When IrPtAl₂ [No. 67] (in the unit cell of IrCuAl₂) is calculated with r²SCAN+D3(BJ), the electronic DOS in a window of about ±0.2 eV centered on the Fermi energy is 0.400 states/eV per atom.
When La₂OS₂ [No. 72] is calculated with MACE-MPA-0 (machine-learned potential) (remark: without LO-TO splitting), the maximum zone-center phonon frequency (no LO-TO splitting) is 430 cm⁻¹.
We ran PET-OMAD-S (machine-learned potential) on BaMoO₄ [No. 141] (remark: without LO-TO splitting) and found that its maximum zone-center phonon frequency (no LO-TO splitting) is 898 cm⁻¹. As measured, BaMoO4 (I41/a) has a highest zone-centre phonon of 892 cm⁻¹ (spontaneous Raman).
We ran HSE06 on half-Heusler MgPtSb (+0.5% biaxial strain parallel to (110)) and found that its electronic DOS in a window of about ±0.2 eV centered on the Fermi energy is 0.350 states/eV per atom, its average Fermi velocity is 9.482 10⁵ m/s, its E_strain is 0.446 meV per atom and its avg. in-plane stress (+ = tension) is 0.773 GPa.
When CsCl-type CoSi [Pm-3m] (+1% uniaxial strain along [001]) is calculated with HSE12s, the magnetic moment per atom is 0.5 μB/atom.
When ordered Mg₀.₇₅Cd₀.₂₅Se [No. 166] is calculated with HSE06, the calculated E_gap is 1.9 eV.
We ran r2SCAN on Ta₄FeCo [No. 97] (remark: without LO-TO splitting) and found that its maximum zone-center phonon frequency (no LO-TO splitting) is 304 cm⁻¹.
When cubic Hf₃N₄ (uniaxially strained by +1.5% along [110]) is calculated with r2SCAN, the total (electronic + ionic) dielectric constant is 42. In the lab, Hf3N4 (amorphous) shows a static permittivity of 30 (film, grown by atomic layer deposition).
We ran HSE06 on PdZnAgCu [P4mm] (remark: doubtful: it relaxed to a cell whose proportions differ from the given one's by over 8%) and found that its formation energy per atom is -0.2 eV atom⁻¹.
We ran r²SCAN+SOC on AgAl₅ [No. 47] and found that its calculated E_gap is 0.0 eV.
When SrNiSi [No. 129] is calculated with HSE12s (remark: without LO-TO splitting), the maximum zone-center phonon frequency (no LO-TO splitting) is 350 cm⁻¹.
When Mg₆La₄CuAg [No. 42] is calculated with PBEsol, the mean atomic volume is 25 Å³/atom.
When BeZnSi₂Sb₃P [No. 1] is calculated with HSE06 (remark: doubtful: it includes the strain energy of another functional's geometry), the formation energy per atom is -0.1 eV atom⁻¹.
We ran HSE06 on Fr2AgSbBr2Cl4 [I4/mmm] and found that its calculated E_gap is 1.9 eV.
We ran PBEsol on chalcopyrite CuAlS₂ (-3% biaxial strain parallel to (110)) and found that its mean atomic volume is 17 Å³/atom. In the lab, unstrained CuAlS2 (I-42d) shows a volume of 18.57 Å³/atom (diffraction).
We ran TPSS on ordered Ba₀.₅Sr₀.₂₅Ca₀.₂₅S [No. 10] (uniaxially strained by +2.25% along [100], zero transverse strain) and found that its calculated minimum direct band gap is 2.335 eV.